First-principles data

At the DFT-r2SCAN level, BaGeF (R-3m) shows a formation energy of -2.37 eV per atom.
At the DFT-r2SCAN level, Ni4Co5 (I4/mmm) shows a density of states within about 0.2 eV of the Fermi level of 0.927 states/eV per atom, a spin polarisation near the Fermi level of -71.06 % and a largest spin moment on one atom of 1.917 μB.
At the r²SCAN+D3(BJ) level, C7H8Te (P21) (remark: doubtful) shows an electron effective mass of 2.52 electron masses.
At the PET-MAD-S 1.6 (machine-learned potential) level, Si (Pm-3m) (+0.75% biaxial strain in the (001) plane) shows an energy relative to the unstrained cell of 1.456 meV/atom and a mean in-plane stress, positive in tension of 1.939 GPa.
At the PBEsol+DMFT level, CuMgO2 (I4mm) (same cell size and shape as MgSnO2) shows a largest lasting moment of a d shell in the paramagnet of 0.807 μB and a largest instantaneous moment of a d shell of 0.922 μB.
At the DFT-r2SCAN level, Hg3MgS2Se2 (Fmm2) shows a theoretical smallest direct gap of 0.485 eV.
At the DFT-PBEsol level, SrGeF6 (R-3m) (remark: without LO-TO splitting) shows a highest zone-center phonon of 633 cm⁻¹.
At the EAM (force field) level, Cu3NiCo (Imm2) shows a volume of 11.5 Å³ per atom.
At the rev-vdW-DF2 level, CO2 phase III (at p = 4 GPa) shows a volume of 11.5 Å³ per atom. Measurements on CO2 (Pa-3) at ambient pressure find a volume of 14.82 Å³/atom (150 K, diffraction).
According to MACE-MPA-0 (machine-learned potential), TaW2C2 (R-3m) has a volume of 12.0 Å³ per atom.
At the DFT-PBEsol level, Ga2AlB2N5 (Imm2) (remark: doubtful) shows an electron effective mass of 0.46 electron masses.
According to WC, ScAl6GaP8 (P3m1) has a volume of 21.1 Å³ per atom.